First-principles data

When ZrPtAl in P-62m (-2% uniaxial strain along [1-100]) is calculated with r²SCAN (remark: doubtful: the average over energy may be far from the value at the Fermi level itself, and can even change the other way), the density of states N(E) averaged over approximately EF ± 0.2 eV is 0.628 states/eV per atom. When MoIr2 in P6/mmm, No. 191 is calculated with MACE-MPA-0 (machine-learned potential), the volume is 15.0 Å³ per atom. We ran r²SCAN on Cs2MgGe in Cmcm, No. 63 and found that its direction-averaged hole mass mh (harmonic mean) is 0.881 mₑ, its polycrystalline shear modulus in the Voigt-Reuss-Hill approximation is 5.13 GPa, its E_Hill is 13.60 GPa, its Poisson's ratio (Hill) is 0.326 and its speed of sound (longitudinal, polycrystalline) is 2.378 km/s. We ran vdW-DF-cx on Mg4Pt3Zn in P4/mmm, No. 123 (remark: doubtful: it includes the strain energy of another functional's geometry) and found that its enthalpy of formation is -0.67 eV per atom. We ran SOGGA11-X on Na2CdSiSeS3 in P2, No. 3 and found that its computed band gap is 5.19 eV. When Be4ZnTe5 in R-3m, No. 166 is calculated with PET-OMat-S (machine-learned potential) (remark: without LO-TO splitting), the highest optical phonon frequency at Γ is 346 cm⁻¹. We ran HSE06 on Gd2S3-type Y2O3 (-3% uniaxial strain along [010]) and found that its volume is 12.5 Å³ per atom. Measurements on unstrained Y2O3 (Ia-3) find a volume of 14.87 Å³/atom (diffraction). We ran SevenNet-0 (machine-learned potential) on Sc6CoSe2 in P-62m, No. 189 (remark: without LO-TO splitting) and found that its highest optical phonon frequency at Γ is 223 cm⁻¹. We ran optPBE-vdW on Pt2NiIrAl6 in P3m1 and found that its density of states N(E) averaged over approximately EF ± 0.2 eV is 0.287 states/eV per atom. We ran r²SCAN on Cu4Ge2Se3S3 in Pmm2 (Pmm2 order with 50% unlike pairs) and found that its volume is 20.1 Å³ per atom. When CaInZnSi2 in I-4m2, No. 119 is calculated with HISS, the frequency of the lowest Γ-point optical mode (negative values denote imaginary frequencies) is 78.57 cm⁻¹. When Cu4ZnHgSn2Se4Te4 in Amm2, No. 38 is calculated with vdW-DF2 (remark: doubtful: it includes the strain energy of another functional's geometry), the enthalpy of formation is -0.17 eV per atom.